Computed values

We ran DFT (PBEsol) on ordered LaGe0.25Si0.75 in Pmm2, No. 25 (biaxial ε∥ = -0.75%, (001) plane) and found that its V/N is 24.8 Å³ per atom.

When Pd2AgCu3 in P4/mmm, No. 123 is calculated with DFT (PBEsol), the V/N is 13.3 Å³ per atom.

We ran r2SCAN+rVV10 on ordered GeS0.25Se0.75 in Pm, No. 6 ([010] axis strained uniaxially by +2%) and found that its average electron effective mass is 0.26 m₀.

When Sc4In3Se in Cmmm, No. 65 (in the unit cell of Sc4In3Te) is calculated with v2-sregTM, the electronic DOS in a window of about ±0.2 eV centered on the Fermi energy is 0.696 states/eV per atom.

We ran HSE06 hybrid DFT on AgAuGa2S4 in P2221, No. 17 (remark: doubtful: it includes the strain energy of another functional's geometry) and found that its E_f is -0.53 eV/atom.

We ran HSE12s on Rb2CuNiCl6 in P-3m1, No. 164 and found that its largest on-site spin moment is 1.727 μB.

We ran DFT (PBEsol) on ZrScCu in P4/nmm, No. 129 and found that its V/N is 18.9 Å³ per atom.

We ran HSE06 hybrid DFT on HfTi2Cr2N5 in R3m, No. 160 (biaxial ε∥ = +1.6%, (0001) plane) and found that its total magnetic moment per atom is 0.54 μB/atom.

When ordered AuInS1.5Te0.5 in C2, No. 5 is calculated with PET-OMat-S (machine-learned potential), the K0 is 16 GPa.

We ran SCAN on ordered Rb0.4Na0.6Br in C2/m, No. 12 (remark: doubtful: it includes the strain energy of another functional's geometry) and found that its E_f is -1.95 eV/atom.

When PdS2Br6 in P-1, No. 2 (in the unit cell of PdS2Cl6) is calculated with HSE06 hybrid DFT, the calculated E_gap is 2.05 eV.

We ran rev-vdW-DF2 on ZrPt2S6 in C2/m, No. 12 and found that its V/N is 19.8 Å³ per atom.

When K2PbCd2Te4 in C2/m (+1% uniaxial strain along [100]) is calculated with r2SCAN meta-GGA, the V/N is 36.2 Å³ per atom.

When La2TbAg in I4/mmm is calculated with HSE06 hybrid DFT, the calculated E_gap is 0.00 eV.

When CdB2O4 in I4/m is calculated with GLLB-SC, the average electron effective mass is 0.65 m₀.

In the lab, BaCuSF (P4/nmm) shows a band gap of 3.2 eV (optical measurement). When BaCuSF (barium copper sulfur fluoride) in P4/nmm, No. 129 is calculated with PBE0, the calculated E_gap is 3.47 eV.

We ran SevenNet-l3i5 (machine-learned potential) on CuTiF6 (copper(II) hexafluorotitanate) in P-31c, No. 163 (remark: without LO-TO splitting) and found that its maximum zone-center phonon frequency (no LO-TO splitting) is 594 1/cm.

We ran DFT (PBEsol) on Ca2CuInO3S in P4/nmm, No. 129 (in the unit cell of Sr2CuInO3S) and found that its 50th-percentile optical transition energy is 4.662 eV.

We ran r2SCAN+rVV10 on W2VSe4Te2 in P3m1, No. 156 and found that its V/N is 22.9 Å³ per atom.

We ran EAM (force field) on Ag7Ni2 in I4/mmm, No. 139 (input structure in space group I4/mmm) and found that its V/N is 16.0 Å³ per atom.

We ran r2SCAN+D3(BJ) on C12H32N2Se9 in C2, No. 5 (remark: doubtful) and found that its direction-averaged hole mass mh (harmonic mean) is 3.847 m₀.

When PdRu6Sn4 in P3m1, No. 156 (P = 9 GPa) is calculated with DFT (PBEsol), the (V − V0)/V0 is -4.119 %.

We ran r2SCAN meta-GGA on KReF6 in Fm-3m, No. 225 and found that its V/N is 23.1 Å³ per atom.

We ran r2SCAN meta-GGA on SrGeBr6 in Fm-3m, No. 225 and found that its K0 is 20 GPa.

We ran r2SCAN meta-GGA on ScZn3AlO6 in R3m (at 1.5 GPa) and found that its direction-averaged hole mass mh (harmonic mean) is 1.196 m₀.

We ran LAK on Sc4GeTe3 in Pm-3m, No. 221 (biaxial ε∥ = +2%, (001) plane) and found that its V/N is 26.1 Å³ per atom.

We ran DFT (PBEsol) on ordered Cd0.5Hg0.5VO3 in P1, No. 1 and found that its calculated E_gap is 1.40 eV.

When Li5RuO4 in C2/m is calculated with DFT (PBEsol) (remark: doubtful: the gap is so narrow that the bands may be inverted), the direction-averaged hole mass mh (harmonic mean) is 2.440 m₀.

When Ti2RuNiBi2 in I-42d is calculated with DFT (PBEsol), the lowest ω_opt(Γ) (< 0 if imaginary) is 68.91 1/cm.

We ran PET-OMat-S (machine-learned potential) on NpP (neptunium monophosphide) in Pm-3m, No. 221 and found that its V/N is 19.2 Å³ per atom.

We ran RPA@r2SCAN on cubic inverse perovskite Ca3SiO and found that its E_f is -1.57 eV/atom.

When Y5SeP4 in R-3m, No. 166 is calculated with GAM (remark: doubtful: it includes the strain energy of another functional's geometry), the E_f is -1.14 eV/atom.